When CdAsI (P21/m, #11) (under biaxial strain of -3% in the (001) plane) is calculated with rev-vdW-DF2, the calculated energy gap is 0.0 eV.
When Nb4TiC3 (P63/mmc) (at 16 GPa) is calculated with WC, the average DOS within approximately ±0.4 eV of the Fermi level is 0.654 states/eV per atom.
We ran DFT (r2SCAN) on VHfO4 (P-421m, #113) (fixed HfNbO4 cell) and found that its net magnetization is 0.2 μ_B/atom.
We ran rVV10 on Mo2TiSe2Te4 (P3m1, #156) (remark: without LO-TO splitting) and found that its ω_max(Γ) is 280 cm^-1.
When SrO6Br2 (C2/c, #15) is calculated with DFT (PBEsol), the bulk modulus B is 30 GPa.
When unstrained PtCo (P4/mmm) is measured, the net moment is 1.2 μB/atom. When L10 PtCo (P4/mmm, #123) (+1% strain along [001], no Poisson relaxation) is calculated with optB88-vdW, the net magnetization is 1.1 μ_B/atom.
We ran DFT (r2SCAN) on Cu2MgSrAs2 (P-3m1, #164) and found that its cell volume per atom is 19 A^3/atom.
When LiZrIrSi (F-43m) is calculated with hybrid DFT (HSE06), the bulk modulus B is 176 GPa.
We ran r2SCAN+SOC on Al5Cu2Ni2Rh (P4mm, #99) (under biaxial strain of +0.5% in the (001) plane) and found that its average DOS within approximately ±0.2 eV of the Fermi level is 0.342 states/eV per atom and its average in-plane normal stress (+ tensile, − compressive) is 0.865 GPa.
When InBiF6 (R-3, #148) is calculated with DFT (LDA), the C13 is 55.79 GPa, the C33 is 80.35 GPa, the C44 is 19.80 GPa, the Poisson's ratio ν_H in the Hill approximation is 0.401, the isotropic aggregate V_P is 3.590 km s⁻¹ and the transverse wave speed c_T in a polycrystalline solid is 1.457 km s⁻¹.
When ordered Cd0.6Hg0.4Se0.8Te0.2 (R3m, #160) is calculated with DFT (PBEsol) (remark: without LO-TO splitting), the ω_max(Γ) is 191 cm^-1.
We ran hybrid DFT (HSE06) on AlPTe2Se2 (P1, #1) and found that its calculated direct gap E_g,dir is 1.889 eV, its Voigt–Reuss–Hill shear modulus is 11.32 GPa, its Hill-averaged Young's modulus is 27.71 GPa, its Poisson's ratio ν_H in the Hill approximation is 0.224, its isotropic aggregate V_P is 2.745 km s⁻¹ and its transverse wave speed c_T in a polycrystalline solid is 1.637 km s⁻¹.
We ran DFT (r2SCAN) on Ga2Ni4TaSc (P-6m2, #187) and found that its enthalpy of formation is -0.5 eV/atom.
We ran CAM-B3LYP on ordered LiIn0.5Al0.5Se0.75S1.25 (P1, #1) and found that its calculated direct gap E_g,dir is 6.342 eV.
We ran DFT (r2SCAN) on ordered CoSbSe0.25S0.75 (R3, #146) (fixed Ir4Sb4SeS3 cell) and found that its hole effective mass m_h* harmonically averaged over directions is 0.534 m₀.
When ordered Hg0.25Zn0.75S0.25Te0.75 (R3m, #160) is calculated with DFT (r2SCAN) (remark: doubtful: the gap is so narrow that the bands may be crossed or inverted), the calculated direct gap E_g,dir is 0.106 eV.